We ran GGA-PBEsol on cadmium cobalt fluoride (CdCo2F6) (P-31m, no. 162) and found that its bulk modulus is 90 GPa.
When B2 AlCo is calculated with r²SCAN, the bulk modulus is 200 GPa. Measurements on AlCo (Pm-3m) find a bulk modulus of 162 GPa.